Computed values

| Formula | Symmetry | System | Theory | Result | expt. |
|---|---|---|---|---|---|
| BeHgMg2S4 | R3m | - | B3LYP | theoretical energy band gap 2.6 eV | - |
| CaPt₃Al₂ | P6/mmm | - | PBEsol | formation energy from the elements -1.0 eV atom⁻¹ | - |
| fluorite-type PtAl2 | Fm-3m | +2.4% uniaxial strain along [111] | rev-vdW-DF2 | volume 18 Å³ per atom | unstrained PtAl2 (Fm-3m): volume 17.20 Å³/atom (diffraction) |
| Rb₂InBiI₆ | R3 | at a pressure of 3 GPa | PBEsol | D_calc 5.461 g/cm3; mean NN distance 3.112 Å; shortest I nearest-neighbour distance 2.984 Å; longest center-to-vertex distance in the I coordination polyhedron 3.159 Å; volume change -17.82 % | - |
| 1T-SiTe₂ | - | -1% axial strain in the [112̄0] direction | HSE06+D3(BJ) | theoretical energy band gap 0.0 eV | - |
| Zr4In2BN | P-3m1 | - | MACE-MPA-0 (machine-learned potential) | formation energy from the elements -0.8 eV atom⁻¹ | - |
| Ba₄CuAu₃ | P6̄m2 | - | r2SCAN | volume 40 Å³ per atom | - |
| WCuNi2 | I-4m2 | on the lattice of WPtNi2 | r2SCAN | wavenumber of the lowest-lying optical phonon at the Brillouin zone centre (negative if imaginary) 143.7 1/cm | - |
| TiGeSi | Fdd2 | - | PBEsol | e-ph coupling constant 0.281; electron mean free path (EMFP) at room temperature 11.57 nm | - |
| SrAgGe3 | I4mm | - | r2SCAN | formation energy from the elements -0.3 eV atom⁻¹ | - |
| ordered CdS₀.₇₅Se₀.₂₅ | Cm | - | r2SCAN | wavenumber of the lowest-lying optical phonon at the Brillouin zone centre (negative if imaginary) 37.94 1/cm | - |
| Ca2MgNAs | P4/mmm | - | SCAN | formation energy from the elements -1.1 eV atom⁻¹ | - |